First-principles data

Compound	Symmetry	Case	Method	Remark	Result	experiment
trigonal InSrP	No. 156	-	PET-OMAD-S (machine-learned potential)	-	B_0 41 GPa	-
tetragonal ordered In0.25Ga0.25Al0.5N	No. 82	(001) plane strained biaxially by +1.5%	DD-r²SCANH	-	theoretical bandgap 3.66 eV	-
monoclinic CoCuS2	No. 11	-	r²SCAN+rVV10	-	formation energy from the elements -0.46 eV atom⁻¹	-
Zr2Se	Cmcm	-	r²SCAN	-	volume per atom 21.9 Å³ per atom	Zr2Se (Pnnm): volume 19.91 Å³/atom (diffraction)
monoclinic NiZn5O6	No. 12	shear strain of +1.5% between the [100] and [010] directions	M08-HX	-	maximum atom-resolved spin moment 1.775 Bohr magnetons	-
cubic NiRhP	No. 216	-	r²SCAN	-	electronic DOS in a window of about ±0.2 eV centered on the Fermi energy 0.514 states/eV per atom; average Fermi velocity 4.620 10⁵ m/s; directionally averaged bare plasma frequency 5.605 eV; ρ × λ (directional average) 10.54 10⁻¹⁶ Ω m²	-
SrMgO2	P3121	-	PBEsol+D3	-	elastic tensor component C13 60.07 GPa; elastic tensor component C33 144.5 GPa; elastic tensor component C44 33.96 GPa; Poisson's ratio (Hill) 0.331; aggregate compressional wave velocity V_P 6.059 km/s; S-wave velocity of the polycrystalline material 3.045 km/s	-
cubic RhRuFeGe	No. 216	-	GGA-PBEsol	-	magnetic moment 1.07 μB/atom	-
hexagonal AuSrP	No. 187	-	rSCAN	-	electronic DOS in a window of about ±0.2 eV centered on the Fermi energy 0.234 states/eV per atom; average Fermi velocity 3.904 10⁵ m/s	-
trigonal ZnPbTe2	No. 156	-	rVV10	-	theoretical bandgap 0.00 eV	-
orthorhombic Ga3PtPd2Zr3Li3	No. 44	-	GGA-PBEsol	doubtful	average electronic part of the relative permittivity 19.48; long-wavelength index of refraction (isotropic average) 4.413	-
monoclinic ordered Ba2Sn0.5Si0.5O4	No. 6	-	MACE-MPA-0 (machine-learned potential)	-	volume per atom 19.6 Å³ per atom	-
cubic PbCuRhTi	No. 216	-	BEEF-vdW	doubtful: the cell is unstable against strain in DFT	elastic tensor component C11 113.3 GPa; elastic tensor component C12 130.4 GPa; elastic tensor component C44 29.16 GPa	-
cubic Mg2GeO4	No. 227	at p = 9 GPa	PET-OMat-S (machine-learned potential)	-	volume per atom 9.9 Å³ per atom	Mg2GeO4 (Fd-3m) at ambient pressure: volume 10.01 Å³/atom (diffraction)
GdGaO3	C2/m	-	HISS	-	maximum zone-centre phonon frequency ω_max of the modelled cell 750.6 cm^-1; maximum atom-resolved spin moment 6.912 Bohr magnetons	-
orthorhombic ordered CdSnS0.5SeTe0.5	No. 25	same cell size and shape as Sn2Pb2SSe2Te	PET-MAD-S 1.6 (machine-learned potential)	-	lowest zone-center optical phonon frequency (negative if imaginary) -82.73 cm^-1	-
tetragonal CdPd2Ti	No. 123	same cell size and shape as TiPd2In	HISS	-	electronic DOS in a window of about ±0.2 eV centered on the Fermi energy 0.536 states/eV per atom; average Fermi velocity 4.857 10⁵ m/s	-
tetragonal W2S	No. 129	-	HSE06+D3(BJ)	-	lowest zone-center optical phonon frequency (negative if imaginary) 69.78 cm^-1	-
tetragonal ordered BeCdS0.5Te1.5	No. 115	-	MACE-MPA-0 (machine-learned potential)	-	formation energy from the elements -0.41 eV atom⁻¹	-
monoclinic Ca2CN2BrI	No. 8	-	DD-r²SCANH	-	theoretical E_g^dir 6.192 eV	-
hexagonal ZnZr5	No. 189	-	MACE-MPA-0 (machine-learned potential)	-	B_0 93 GPa	-
trigonal AlSc2F9	No. 164	(0001) plane strained biaxially by -2.4%	LDA	-	strain energy E_s 6.031 meV atom⁻¹; average of the two in-plane principal stresses (tension taken as positive) -2.832 GPa	-
orthorhombic CdSr2AsSb	No. 36	(010) plane strained biaxially by +1.5%	PET-OMat-S (machine-learned potential)	without LO-TO splitting	maximum zone-center phonon frequency (no LO-TO splitting) 153 cm^-1	-
CoGaS	Pmn21	-	HSE	-	B_0 114 GPa	-
zinc-blende AlN	-	(001) plane strained biaxially by -3%	PET-OMat-S (machine-learned potential)	-	lattice thermal conductivity (κ_xx + κ_yy + κ_zz)/3 at 300 K 310.5 W/mK; lattice contribution to the thermal conductivity normal to the c axis at 300 K 303.4 W/mK; κ_ph ∥ c at 300 K 324.7 W/mK; direction-averaged lattice contribution to the thermal conductivity at 300 K with every element isotopically pure 311.0 W/mK	AlN (phase not stated): thermal conductivity 173.2 W/(m K) (ceramic, sintered at 5 GPa, then annealed at 5 GPa, 970 C, 2 h; contains grain-boundary phase; density 3.318 g/cm3); unstrained AlN (P63mc): thermal conductivity 260 W/(m K) (substrate ceramic), thermal conductivity 250 W/(m K) (ceramic)
In2GaAlAs3P	Cm	-	r²SCAN	-	volume per atom 24.8 Å³ per atom	-
cubic InZnAuTi	No. 216	-	GGA-PBEsol	-	electronic DOS in a window of about ±0.2 eV centered on the Fermi energy 0.883 states/eV per atom; average Fermi velocity 2.150 10⁵ m/s; isotropic shear modulus μ (Hill approximation) 19.94 GPa; Hill Young's modulus E_H 56.73 GPa; elastic tensor component C11 127.4 GPa; elastic tensor component C12 119.0 GPa	-
tetragonal Ti2Se	No. 129	same cell size and shape as Zr2Se	vdW-DF3-opt1	-	electronic DOS in a window of about ±0.2 eV centered on the Fermi energy 0.658 states/eV per atom	-
Ca4O3F2	C2/m	-	GGA-PBEsol	doubtful	m_h* (harmonic average over directions) 1.593 m_e	-
c-BP	-	-	GGA-PBEsol	-	isotropic shear modulus μ (Hill approximation) 163.6 GPa; Hill Young's modulus E_H 371.2 GPa; elastic tensor component C11 346.2 GPa; elastic tensor component C12 80.78 GPa; elastic tensor component C44 188.2 GPa; Poisson's ratio (Hill) 0.135	shear modulus 157 GPa (polycrystal, derived from nanoindentation modulus and X-ray bulk modulus), Young's modulus 324 GPa, C11 354 GPa (single crystal, picosecond interferometry at room temperature), C12 100 GPa (zincblende, 298 K, Brillouin scattering), C44 160 GPa (293 K), Poisson's ratio 0.19
NbRhCu4	F-43m	-	HSE	doubtful: the average over energy may be far from the value at the Fermi level itself, and can even change the other way	electronic DOS in a window of about ±0.2 eV centered on the Fermi energy 0.135 states/eV per atom	-
orthorhombic MoP2	No. 36	(100) plane strained biaxially by +1%	LDA	-	volume per atom 14.4 Å³ per atom	-